trigonal CaAl$_{2}$Si$_{2}$O$_{8}$ (CAS2) in No. 147 | MACE-MPA-0 (machine-learned potential) | volume per atom: 13.3 Å^3/atom [measured: CaAl2Si2O8 (P-1): volume 12.86 Å³/atom (diffraction)]
Re2SSeTe2 in P3m1 | rVV10 (remark: without LO-TO splitting) | maximum zone-center phonon frequency (no LO-TO splitting): 340 cm⁻¹
BaSi2 in P6/mmm, +1% uniaxial strain along [11-20] | DFT (LDA) | volume per atom: 23.8 Å^3/atom [measured: unstrained BaSi2 (P6/mmm): volume 26.87 Å³/atom (diffraction)]
Zr6RuIn2 in P-62m | SevenNet-l3i5 (machine-learned potential) | volume per atom: 22.2 Å^3/atom
tetragonal Y$_{2}$CuZnBi$_{2}$O$_{2}$ in No. 115 | DFT-HSE06 | volume per atom: 20.1 Å^3/atom
hexagonal Ir$_{2}$Te in No. 194 | DFT-r2SCAN | wavenumber of the lowest-lying optical phonon at the Brillouin zone centre (negative if imaginary): 54.81 cm⁻¹
Na7LiO4 in P-43m | PBEsol+D3(BJ) | formation energy from the elements: -1.44 eV atom⁻¹
tetragonal CsHS (cesium bisulfide) in No. 87 | DFT-HSE06 | volume per atom: 26.9 Å^3/atom
rhombohedral BaMgCu$_{2}$ in No. 160 | DFT-PBEsol | wavenumber of the lowest-lying optical phonon at the Brillouin zone centre (negative if imaginary): 62.01 cm⁻¹ | basal-plane resistivity due to electron-phonon scattering at 300 K: 19.95 μΩ·cm | 300 K lattice-scattering resistivity along c: 41.16 μΩ·cm | EPC constant λ: 0.378 | electron mean free path at 300 K: 7.553 nm
tetragonal MgMoAu$_{2}$ in No. 123 | TM | volume per atom: 16.4 Å^3/atom
rhombohedral AlGeS$_{2}$ in No. 166 | HISS | N(E) within ~0.2 eV of E$_{F}$: 0.153 states/eV per atom | mean carrier speed at the Fermi energy: 8.735 10⁵ m/s
orthorhombic MgMoO$_{4}$ (magnesium molybdate) in No. 63 | DFT (LDA) (remark: doubtful: it includes the strain energy of another functional's geometry) | formation energy from the elements: -2.56 eV atom⁻¹ [measured: MgMoO4 (C2/m): formation enthalpy -341.2 kcal/mol, or -2.466 eV/atom (298 K, EMF)]